First-principles data

## rhombohedral GaInSe2 (R3m)
LDA results
V/N: 25.8 Å3/atom

## monoclinic GeHfSi3Ti3 (Pm), biaxial ε_∥ = +1.6%, (010) plane
PBEsol results
V/N: 15.7 Å3/atom

## monoclinic Co2NiPt5Si8 (Cm)
MACE-MPA-0 (machine-learned potential) results
V/N: 14.0 Å3/atom

## PtCd2Zn (P4/mmm), +2% uniaxial strain along [001]
PBEsol results
V/N: 17.2 Å3/atom

## hexagonal Mo2S3Te (P-6m2), biaxial ε_∥ = +2%, (0001) plane
MACE-MPA-0+D3(BJ) (machine-learned potential) results
V/N: 19.6 Å3/atom

## rhombohedral N3VW2 (R32), R32 ordering, 67% unlike pairs
PET-OMAD-S (machine-learned potential) results
V/N: 9.6 Å3/atom

## CoNi2Cu (R3m), +1.2% uniaxial strain along [11-20]
PET-OMat-S (machine-learned potential) results
V/N: 11.1 Å3/atom

## rhombohedral AgSbSe2 (silver antimony selenide) (R-3m)
PET-MAD-S 1.6 (machine-learned potential) results
V/N: 23.9 Å3/atom

## hexagonal ZnTe (zinc telluride) (P6_3mc)
PBEsol results
V/N: 28.0 Å3/atom
experiment: ZnTe (F-43m): volume = 28.22 Å³/atom (diffraction)

## MoSi2-type AlAu2 (I4/mmm), uniaxial strain ε = -2% along [001]
PET-OMat-S (machine-learned potential) results
V/N: 16.7 Å3/atom

## tetragonal CuI (copper iodide) (P4/nmm)
PET-OMat-S+D3(BJ) (machine-learned potential) results
V/N: 24.6 Å3/atom
experiment: CuI (F-43m): volume = 27.74 Å³/atom (diffraction)

## orthorhombic NbO4Ta (Cmmm)
r2SCAN results
V/N: 11.8 Å3/atom